Crystal & Symmetry & System & Theory & Remark & Cell volume per atom [Å³/atom] & lab value \\
\hline
K3ScCl6 & R-3, rhombohedral & +0.8% uniaxial strain along [0001] & GGA-PBEsol & - & 29.9 & - \\
PbCdSn2Se4 & C2/m, monoclinic & - & PET-OMat-S (machine-learned potential) & - & 27.5 & - \\
SrAuPtSi2 & I-4m2, tetragonal & - & r²SCAN & - & 19.1 & - \\
WTiSiGe3 & Cm & - & PET-OMAD-S (machine-learned potential) & - & 14.8 & - \\
In4AlAs5 & R3m & - & BLYP+D3 & - & 28.7 & - \\
Sc4RuIr3 & Im-3m & - & PET-OMAD-S (machine-learned potential) & - & 16.1 & - \\
V4Au3 & P6/mmm, hexagonal & - & r²SCAN & - & 15.7 & - \\
Sr4AgAu3P2Sb2 & Imm2, orthorhombic & - & HSE & - & 25.9 & - \\
ZnSiN2 & I-42d & -1% biaxial strain in the (110) plane & HISS & - & 9.9 & - \\
YAgS2 & P2/m, monoclinic & - & r²SCAN & - & 23.4 & - \\
AlSiCN & P3m1 & -0.8% uniaxial strain along [11-20] & GGA-PBEsol & - & 10.4 & - \\
SiGe5N8 & Cc & - & PET-MAD-S 1.6 (machine-learned potential) & - & 12.0 & - \\
Pb2Sb2O4BrCl & Amm2, orthorhombic & -0.8% uniaxial strain along [001] & r²SCAN & - & 19.5 & - \\
Mn2Ge & P63/mmc, hexagonal & - & HSE & doubtful & 16.6 & - \\
RbCuS & Cmcm & - & MS-PBEl & - & 35.7 & - \\
SrLaPd2Sb2 & P-3m1, trigonal & - & r2SCAN+rVV10 & - & 26.1 & - \\
rutile tin dioxide & - & -1.2% biaxial strain in the (100) plane & r2SCAN-L & - & 12.1 & unstrained SnO2 (P42/mnm): volume 11.91 Å³/atom (diffraction) \\
pyrite-type GeN2 & Pa-3, cubic & at 20 GPa & SevenNet-l3i5 (machine-learned potential) & - & 8.3 & - \\
AgCd2InSe4 & I-42m, tetragonal & - & GGA-PBEsol & - & 27.7 & - \\
fcc iridium & - & -1.6% biaxial strain in the (111) plane & vdW-DF2 & - & 15.5 & unstrained Ir (Fm-3m): volume 14.15 Å³/atom (diffraction) \\
ordered Si0.5Sn0.5 & P63mc, hexagonal & - & GGA-PBEsol & - & 26.9 & - \\
antiperovskite Sr3PbO & - & +1% biaxial strain in the (110) plane & HISS+SOC & - & 27.5 & unstrained Sr3PbO (Pm-3m): volume 27.32 Å³/atom (diffraction) \\
V3CrB8 & P6/mmm, hexagonal & - & GGA-PBEsol & - & 7.6 & - \\
TiWAu & P-3m1 & - & GGA-PBEsol & - & 15.9 & - \\